Computed values

DFT (LDA) predicts that cubic Sc2CoGa in Fm-3m, no. 225 (remark: not the ground state; doubtful) has a largest atomic spin magnetic moment of 0.000 Bohr magnetons. r2SCAN+rVV10 gives monoclinic CoC6N6H8O2 in C2/m, no. 12 a largest atomic spin magnetic moment of 2.662 Bohr magnetons. DFT-HSE06 gives the (11-20) face of rhombohedral KRhF6 in R-3m, no. 166 (t_film = 3.8 Å) a largest atomic spin magnetic moment of 1.373 Bohr magnetons. DFT-PBEsol gives rhombohedral Mn2Cr3AlS8 in R-3m, no. 166 a largest atomic spin magnetic moment of 3.898 Bohr magnetons. DFT-PBEsol predicts that rhombohedral BaOsF6 in R-3m, no. 166 has a largest atomic spin magnetic moment of 1.149 Bohr magnetons. HISS predicts that Fe3O4 in Fd-3m has a largest atomic spin magnetic moment of 3.385 Bohr magnetons. Experimentally, it has an ordered moment of 3.6 μB (single crystal, for Fe, 298 K, B (octahedral) site, possibly 1.2% Ti, room temperature uncertain). DFT-r2SCAN predicts that tetragonal ZrHf2Ta2Co in I-4m2, no. 119 (remark: doubtful) has a largest atomic spin magnetic moment of 1.429 Bohr magnetons and a formation energy referenced to the P4/mmm phases of ZrHf4Co and ZrTa4Co of -27.98 meV/atom. DFT-PBEsol gives RbEuS2O8 in C2/c a largest atomic spin magnetic moment of 6.116 Bohr magnetons. DFT-r2SCAN gives the (10-11) face of rhombohedral V2S3 (vanadium(III) sulfide) in R-3c, no. 167 (t_film = 4.6 Å) a largest atomic spin magnetic moment of 1.952 Bohr magnetons. HISS predicts that the (100) face of tetragonal Cs2NiCl5 in I4mm, no. 107 (t_film = 14.4 Å) has a largest atomic spin magnetic moment of 1.076 Bohr magnetons. DFT-r2SCAN predicts that Pd4Al7Co in Amm2 (middle pair) has a largest atomic spin magnetic moment of 1.991 Bohr magnetons. r2SCAN+rVV10 predicts that Ca4IrO6 in R-3c has a largest atomic spin magnetic moment of 0.504 Bohr magnetons. As measured, Ca4IrO6 (R-3c) has an ordered moment of 0.42 μB (for Ir, 4 K, neutron powder diffraction).